Computed values

According to DFT (PBE), trigonal Sn3SeTe2 in P-3m1 (at 2 GPa) has a V/N of 30 Å3/atom. At the r2SCAN meta-GGA level, tetragonal BaSrRuTiO6 in P42/mmc (remark: doubtful: it includes the strain energy of another functional's geometry) shows an energy relative to the F-43m ordering of 6.865 meV/atom. At the GFN1-xTB (tight binding) level, α-elemental tin (at 2 GPa) shows a V/N of 33 Å3/atom. As measured, Sn (Fd-3m) at ambient pressure has a volume of 34.19 Å³/atom (diffraction). According to DFT (PBEsol), tetragonal CaSnZr2O6 in P4/mmm has a lowest q = 0 optical phonon frequency ν_opt (minus sign if imaginary) of -181.6 cm⁻¹ and an average electronic part of the relative permittivity of 6.058. According to AM05, tetragonal NbW in I41/amd (remark: doubtful: it includes the strain energy of another functional's geometry) has an energy relative to the Cmmm ordering of 0.470 meV/atom. At the vdW-DF-C09 level, trigonal Ag2CuSn in P3m1 shows a formation enthalpy of 0.2 eV per atom. At the DFT (PBE) level, ilmenite-type zinc metatitanate in R-3 shows a theoretical energy gap of 3.0 eV. As measured, it has a band gap of 3.1 eV. At the MACE-MPA-0+D3(BJ) (machine-learned potential) level, monoclinic Sc2Ga2AlN5 in C2/m (remark: without LO-TO splitting) shows a top zone-centre optical mode of 633 cm⁻¹. According to r2SCAN meta-GGA, monoclinic TiSi2O6 in C2 (+0.5% biaxial strain in the (100) plane) (remark: doubtful) has a CBM effective mass of 5.93 m_0. At the DFT (PBE) level, GeSiO4 in Cmmm shows a theoretical lowest direct bandgap of 3.082 eV. At the PBE+D3(BJ) level, trigonal MoReS4 in P-3m1 shows a lattice parameter along the a axis of 3.137 Å, a unit cell dimension c of 23.90 Å, a ρ_calc of 6.691 g/cm^3 and an avg. NN distance r_NN of 2.396 Å. At the DFT (PBEsol) level, tetragonal AuNi2 in I4/mmm (no spin) shows a lattice parameter along the a axis of 2.962 Å, a unit cell dimension c of 8.583 Å, a ρ_calc of 13.86 g/cm^3 and an avg. NN distance r_NN of 2.470 Å.